First-principles data

crystal; symmetry; system; functional; result; measured
Hg1 S1 Se1 Zn1; R3m, rhombohedral; +3% biaxial strain in the (0001) plane; Stillinger-Weber (force field); "total energy per atom referenced to zero strain 15.26 meV atom⁻¹; mean in-plane stress σ_∥ (positive = tensile) 3.425 GPa"; -
Pd1 Si2 Zr2; P4/mbm, tetragonal; -; SOGGA; total energy with respect to the C2/m structure 20.67 meV atom⁻¹; -
Ag1 Cu3 Ru2; Amm2, orthorhombic; +1.5% uniaxial strain along [001]; AM05; "near-Fermi-level density of states (DOS, window half-width ≈ 0.2 eV) 1.137 states/eV per atom; total energy per atom referenced to zero strain 1.461 meV atom⁻¹; uniaxial stress σ (positive in tension) 2.353 GPa"; -
Au2 Mg1 Si1 Te4; I-42m, tetragonal; -; HSE06; ΔE_f -0.31 eV per atom; -
Be2 Se2 Te1 Zn1; I-4m2, tetragonal; -; SevenNet-0 (machine-learned potential); "C44 32.83 GPa; Poisson's ratio (Voigt–Reuss–Hill average) 0.325; longitudinal sound velocity v_l (polycrystalline) 4.658 km s⁻¹; aggregate shear-wave velocity V_S 2.372 km s⁻¹; θ_D^el 285.9 K"; -
C10H8Br2Fe; P21; at 2 GPa; rVV10; volume per atom 10.2 A^3/atom; C10H8Br2Fe (P21) at ambient pressure: volume = 11.53 Å³/atom (100 K, diffraction)
Mo3 Pt2; P63/mmc, hexagonal; -; HSE06; near-Fermi-level density of states (DOS, window half-width ≈ 0.2 eV) 0.937 states/eV per atom; -
Eu1 Se1 Sn1 Te1; I-4m2, tetragonal; -; MACE-MPA-0 (machine-learned potential); softest optical mode frequency at q = 0 (negative if unstable) -65.71 1/cm; -
Hf1 Pd2 Se6; C2/m, monoclinic; -2% biaxial strain in the (010) plane; r2SCAN; near-Fermi-level density of states (DOS, window half-width ≈ 0.2 eV) 0.122 states/eV per atom; -
Co1 Pt7; Fm-3m, cubic; -; SevenNet-0 (machine-learned potential); bulk modulus 236 GPa; -
Fe5 Mn1 Pt6; Cmmm, orthorhombic; -; PET-OMat-S (machine-learned potential); bulk modulus 173 GPa; -
LiZrCoPb; P4222; -; BEEF-vdW; "near-Fermi-level density of states (DOS, window half-width ≈ 0.4 eV) 0.554 states/eV per atom; spin polarization near the Fermi level -28.16 %; highest spin magnetic moment among all atomic sites 0.829 Bohr magnetons"; -